rocksalt strontium oxide, start: r²SCAN by GW (G0W0@r²SCAN) => calculated E_gap 5.62 eV; vs experiment: band gap 5.9 eV (rock-salt)
NaLiTlMgSbSe4 (P63mc, No. 186) by r²SCAN => calculated E_gap 0.91 eV
KY4Th3As6Te2 (R-3m, No. 166) by PBEsol => calculated E_gap 0.00 eV
Na2LiSi3B3 (P63/mcm, No. 193) by r²SCAN => calculated E_gap 0.00 eV
YAsO4 (P4/nbm) by r²SCAN => calculated E_gap 4.17 eV
red zinc diphosphide by HSE06 => calculated E_gap 2.15 eV; vs experiment: band gap 2.14 eV (300 K, indirect absorption edge)
SnGe7Te8 (R3m, No. 160) by G0W0 with spin-orbit coupling => calculated E_gap 0.57 eV
K22Ga6Te7 (Fm-3m) by HSE06 => calculated E_gap 0.00 eV
Na3Sc8Zr3S16 (R3m) by r²SCAN => calculated E_gap 0.00 eV
K12PdTi11S30 (P1, No. 1) by DD-r²SCANH with spin-orbit coupling => calculated E_gap 1.59 eV
Sc2SeS2 (Immm, No. 71) by HSE06 => calculated E_gap 2.14 eV
RbPaBr6 (R-3m, No. 166) by HSE06 => calculated E_gap 3.15 eV